First-principles data

PBEsol run on CGePb2 (space group Pmn2_1) finished: density = 8.530 g/cm³, mean distance to the nearest neighbour = 2.399 Å, lattice constant a = 4.014 Å, lattice constant b = 8.328 Å, lattice constant c = 5.812 Å, mean distance from the Pb site to its first shell of neighbours = 2.343 Å
PBE run on Ga2AlN3 (gallium aluminum nitride) (space group P6_3mc) finished: lowest optical phonon at the zone centre (negative if imaginary) = 79.26 cm⁻¹, mean electronic relative permittivity = 5.445, long-wavelength refractive index (mean over directions) = 2.333, birefringence (extraordinary less ordinary index) = 0.036
r2SCAN run on CuIn4 intermetallic (space group I4/mmm), [100] axis strained uniaxially by +1.5% finished: density of states within about 0.2 eV of the Fermi level = 0.373 states/eV per atom
PBE run on ordered Hf0.75Ti0.25O2 (space group P2/m) finished: shortest distance from Ti to its first shell of neighbours = 1.968 Å, longest distance from Ti to its first shell of neighbours = 2.029 Å
PET-OMat-S (machine-learned potential) run on TaWRe2P4 (tantalum tungsten rhenium phosphide) (space group Amm2) (remark: without LO-TO splitting) finished: highest zone-center phonon frequency = 437 cm⁻¹
PBE run on ordered Ga0.5Al0.5N (space group P3m1), (11-20)-plane biaxial strain: +0.75% finished: strain normal to the (11-20) plane = -0.424 %
SevenNet-0 (machine-learned potential) run on KBiO2 (potassium bismuth oxide) (space group R-3m) finished: elastic constant C44 = 24.00 GPa, Poisson's ratio (Hill average) = 0.271, longitudinal speed of sound in a polycrystal = 3.910 km/s, transverse speed of sound in a polycrystal = 2.193 km/s, elastic Debye temperature = 277.1 K
PET-OMat-S+D3(BJ) (machine-learned potential) run on ordered Ga0.75Al0.25As0.75Sb0.25 (space group Cm) finished: formation energy = -0.24 eV per atom
PBEsol run on CdSeO3 (cadmium selenite) (space group Pnma), under biaxial strain of +2.4% in the (010) plane, other dimensions fixed finished: energy relative to the unstrained cell = 8.162 meV/atom, mean in-plane stress, positive in tension = 4.032 GPa
LDA run on TaP (tantalum phosphide) (space group I4_1md), [100] axis strained uniaxially by -2.4% finished: lowest optical phonon at the zone centre (negative if imaginary) = 145.3 cm⁻¹
PBEsol run on ordered In1.5Ga0.5O3 (space group R3), (0001)-plane biaxial strain: -1% finished: volume = 11.8 Å³ per atom
PBE run on CHfN2V2 (space group P3m1) finished: density of states within about 0.2 eV of the Fermi level = 0.635 states/eV per atom
PBE+D3(BJ) run on ordered In0.75Ga0.25Te (space group P3m1), (0001)-plane biaxial strain: -1% (remark: doubtful: the gap is so narrow that the bands may be inverted) finished: hole mass (harmonic mean over directions) = 0.104 m_e
PBEsol run on GeSi11 (space group Pmm2), [010] axis strained uniaxially by +3% finished: energy relative to the unstrained cell = 8.579 meV/atom, uniaxial stress, positive in tension = 4.405 GPa
PBE run on Cu2In2Se3S (space group C2), +1.6% uniaxial strain along [010] finished: lattice constant a = 12.92 Å, lattice constant b = 5.877 Å, lattice constant c = 5.754 Å, density = 5.308 g/cm³, mean distance to the nearest neighbour = 2.419 Å, shortest distance from Cu to its first shell of neighbours = 2.292 Å
PBEsol run on cubic calcium fluoride, [001] axis strained uniaxially by +1% finished: density = 3.227 g/cm³, mean distance to the nearest neighbour = 2.354 Å, shortest distance from F to its first shell of neighbours = 2.354 Å, longest distance from F to its first shell of neighbours = 2.354 Å, mean transverse strain = -0.222 % [experimental value: unstrained CaF2 (CaF2 type, Fm-3m): density = 3.18 g/cm³]
PBE run on hcp iridium (space group P6_3/mmc) finished: elastic Debye temperature = 351.3 K [experimental value: Ir (fcc, Fm-3m): Debye temperature = 425 K (0 K)]
HSE06@PBE run on ZrGeO4 (zirconium germanate) (space group Cmmm), [100] axis strained uniaxially by +3% finished: calculated smallest direct gap = 3.133 eV
PET-OMat-S (machine-learned potential) run on ordered Ta0.5Nb0.5P (space group P4/mmm) (remark: without LO-TO splitting) finished: highest zone-center phonon frequency = 339 cm⁻¹
PBEsol run on ordered Sn0.5Ge0.5O2 (space group Pnc2), (001)-plane biaxial strain: -3% finished: energy relative to the unstrained cell = 22.80 meV/atom, mean in-plane stress, positive in tension = -11.21 GPa
PBE+D3(BJ) run on Janus SSeSn, under 0.5 GPa finished: change in volume = -1.656 %
r2SCAN run on ReCl6 (rhenium hexachloride) (space group R-3), under 2 GPa finished: net magnetic moment = 0.14 μB per atom
PBE run on CaTiO3 (space group R3m) (remark: without LO-TO splitting) finished: highest zone-center phonon frequency = 614 cm⁻¹
PBE run on GeSSe, 2D slab (remark: doubtful) finished: electron affinity = 5.56 eV
LDA run on GeMgO4Zn2 (space group P3m1) finished: calculated smallest direct gap = 1.236 eV
PBE+D3(BJ) run on AlB7N8 (space group Fmm2) finished: mean electron effective mass = 0.93 electron masses
rSCAN run on YScInN3 (yttrium scandium indium nitride) (space group Imm2) (remark: doubtful: it includes the strain energy of another functional's geometry) finished: formation energy = -1.32 eV per atom
rev-vdW-DF2 run on MgSiF6 (magnesium fluorosilicate) (space group P4/mmm) (remark: doubtful) finished: lattice constant c = 7.847 Å
revTPSS run on Cu3Au-type MnNi3 finished: density of states within about 0.2 eV of the Fermi level = 0.828 states/eV per atom, spin polarisation near the Fermi level = 4.61 %, largest spin moment on one atom = 3.203 μB [experimental value: ordered moment = 3.5 μB (for Mn, neutron diffraction)]
r2SCAN run on HfNiSi4 (hafnium nickel silicide) (space group P2/c), under 12 GPa finished: density of states within about 0.4 eV of the Fermi level = 0.349 states/eV per atom
LDA run on ordered Sn0.8Ge0.2S0.4Se1.6 (space group P3m1) finished: calculated band gap = 0.00 eV
TPSS run on Ru2CuAl6 intermetallic (space group C2/m), under +4.5% shear between [010] and [100] finished: density of states within about 0.2 eV of the Fermi level = 0.201 states/eV per atom